Computed values

rock-salt PbTe (space group Fm-3m), -1.2% uniaxial strain along [001]
functional: GGA-PBEsol
volume: 32.9 Å³/atom
measured: unstrained PbTe (Fm-3m): volume 33.61 Å³/atom (298 K, diffraction)

Zn₆S₅Se (space group No. 115), uniaxially strained by +1.5% along [110]
functional: GGA-PBEsol
energy relative to the unstrained cell: 0.801 meV/atom
uniaxial stress, positive in tension: 0.880 GPa

AuVO4 (space group C2/c)
functional: PBE+U
lattice constant a: 9.038 Å
lattice constant b: 5.136 Å
lattice constant c: 9.119 Å
β of the conventional cell: 90.40 °

CaZn₃O₄ (space group No. 38), -1% (010) biaxial strain
functional: GGA-PBEsol
mean electron mass: 0.23 m_e

FePtNi₂ (space group No. 166)
functional: r2SCAN+rVV10
net moment: 1.16 μB/atom

KBiHf2O6 (space group P4/mmm)
functional: r²SCAN
density: 8.526 g/cm³
mean distance to the nearest neighbour: 2.201 Å
lattice constant a: 4.085 Å
lattice constant c: 8.183 Å
mean distance from the Bi site to its 12 nearest neighbours: 2.777 Å

ZrSi₅C₃Ge₃ (space group No. 156)
functional: PET-OMat-S (machine-learned potential)
volume: 15.1 Å³/atom

PbSi₃CGe₃ (space group No. 160), at 6 GPa
functional: MACE-MPA-0 (machine-learned potential)
remark: doubtful: it relaxed to a cell whose proportions differ from the given one's by over 8%
volume: 18.9 Å³/atom